Computed values

- Ag$_2$SO$_3$ (silver sulfite) [P2$_1$/c], (001) facet, 4.7 Å film: WC ionisation energy 5.76 eV
- Sc3Ge2 [R-3]: optB88-vdW DOS within ~0.4 eV of E$_F$ 0.763 states/eV per atom
- Ag3VTe4 [Pmn21], I substituting for Te (site 3 of 3), 1 in 16: optB88-vdW net spin magnetic moment per cell 1 Bohr magnetons, maximum site-projected spin moment 1.394 Bohr magnetons
- monoclinic scandia, scandium-site lanthanum (site 3 of 3), 1 in 12: r2SCAN+rVV10 calculated largest energy gap near the Fermi level 4.102 eV, calculated energy gap between occupied and unoccupied states 4.102 eV; vs experimental value: undoped Sc2O3 (Ia-3): band gap = 5.7 eV
- Cd5 S6 Zn1 [R3], neutral sulfur vacancy (site 1 of 4), 24-atom cell: GAM calculated largest energy gap near the Fermi level 1.923 eV, calculated energy gap between occupied and unoccupied states 1.923 eV
- NiTl2OsO6 [Fm-3m], In substituting for Ni, 1 in 4: r2SCAN meta-GGA (remark: not the ground state; doubtful) energy of substitution -1.68 eV
- Ti$_3$Al (trititanium aluminide) [I4/mmm]: HSE12s calculated E$_{gap}$ 0.00 eV; vs experimental value: Ti3Al (P63/mmc): band gap = 0 eV (metallic, no gap)
- Mg4 Pt1 Sn1 [R$\bar{3}$m]: r2SCAN meta-GGA DOS within ~0.4 eV of E$_F$ 0.387 states/eV per atom
- Pd1 Pt1 Si4 [R$\bar{3}$m]: r2SCAN meta-GGA formation enthalpy -0.28 eV/atom
- Bi3 Te4 [R$\bar{3}$m]: rev-vdW-DF2 cell volume per atom 35.9 A^3/atom
- Ta8W [I4/mmm], neutral N interstitial, 27-atom cell: optB88-vdW DOS within ~0.4 eV of E$_F$ 1.032 states/eV per atom
- CoAg2Al2 [R3m]: r2SCAN meta-GGA DOS within ~0.2 eV of E$_F$ 0.315 states/eV per atom, electron spin polarization in an energy window around E$_F$ -6.38 %, maximum site-projected spin moment 1.704 Bohr magnetons
- C8 Ta5 Zr3 [Cm], neutral tantalum vacancy (site 2 of 5), 48-atom cell, from the pure elements: r2SCAN+D3(BJ)-ATM+SOC (remark: doubtful: it includes the strain energy of another functional's geometry) formation enthalpy 5.91 eV
- HfTiMoNi [P4mm]: HISS+SOC DOS within ~0.2 eV of E$_F$ 0.595 states/eV per atom, avg. Fermi velocity v$_F$ 4.652 10⁵ m/s
- ZnSe (zinc selenide) [R3m], zinc-site aluminum (site 1 of 3), 1 in 12: HSE06 hybrid DFT (remark: doubtful: it includes the strain energy of another functional's geometry) energy of substitution 1.48 eV
- Co1 Pd5 [R32], cobalt-site iron, 1 in 4: SevenNet-l3i5 (machine-learned potential) energy of substitution -0.33 eV
- Al (aluminum) [I4/mmm]: v2-sregTM DOS within ~0.4 eV of E$_F$ 0.388 states/eV per atom
- Fe$_3$Si (triiron silicide) [P4/mmm], neutral silicon vacancy, 32-atom cell, Fe-rich: DFT-LDA formation enthalpy 2.21 eV
- NdP [Fm-3m]: HSE06 hybrid DFT maximum site-projected spin moment 2.859 Bohr magnetons; vs experimental value: ordered moment = 1.83 μB (for Nd, powder neutron diffraction)
- demicheleite-(Cl) (bismuth sulfochloride) [Pnma], neutral argon at an interstitial site, 24-atom cell: rev-vdW-DF2 maximum atomic displacement in the host lattice 0.683 Å
- SrPbCa2Zn2S6 [Amm2]: B3PW91 calculated E$_{gap}$ 3.53 eV
- Al2 Co1 Ti1 [R$\bar{3}$m], (11$\bar{2}$0) facet, 6.9 Å film: r2SCAN meta-GGA mean NN distance 2.511 Å, slab thickness d between the centres of the outermost atoms 5.697 Å, shortest interatomic distance 2.259 Å
- Al1 Ru2 Ta3 [P4/mmm], (110) facet, 8.4 Å film: r2SCAN meta-GGA mean NN distance 2.642 Å, slab thickness d between the centres of the outermost atoms 6.848 Å, shortest interatomic distance 2.527 Å
- δ-WN [P-6m2], Y substituting for W, 1 in 18: r2SCAN meta-GGA lattice parameter along the a axis 2.868 Å, mean dopant-site bond length (CN = 6) 2.318 Å
- Cs$_2$PtF$_6$ (cesium hexafluoroplatinate(IV)) [P$\bar{3}$m1], (11$\bar{2}$0) facet, 12.4 Å film: r2SCAN meta-GGA ionisation energy 6.40 eV
- Co1 Ru1 Si2 Ta2 [R$\bar{3}$m], neutral ruthenium interstitial, 24-atom cell, from the pure elements: DFT (PBEsol) formation enthalpy -2.02 eV
- Heusler TiPd$_2$Sn [Fm$\bar{3}$m]: HSE06 hybrid DFT (remark: doubtful: it includes the strain energy of another functional's geometry) formation enthalpy -0.77 eV/atom
- Sr3TiCr2O9 [P3m1], neutral Sr vacancy (site 1 of 2), 45-atom cell: DFT (PBEsol) mean outward NN displacement Δr around the defect 0.028 Å, maximum atomic displacement in the host lattice 0.053 Å
- L12 TiPt3 [Pm-3m], Na substituting for Pt, 1 in 24: r2SCAN meta-GGA lattice parameter along the a axis 3.926 Å, mean dopant-site bond length (CN = 12) 2.797 Å, per-atom volume change ΔV/V$_0$ 0.398 %
- Ta5Rh4Pt [P4/mmm]: DFT-LDA (remark: doubtful: it includes the strain energy of another functional's geometry) formation enthalpy -0.52 eV/atom
- CoSb$_2$O$_6$ (cobalt antimonate) [P$\bar{3}$1m], (10$\bar{1}$0) facet, 9.0 Å film: r2SCAN meta-GGA (remark: not the ground state) magnetization M 0.33 μ_B/atom
- avogadrite (potassium fluoroborate) [Pnma], (100) facet, 4.3 Å film: r2SCAN meta-GGA calculated E$_{gap}$ 8.57 eV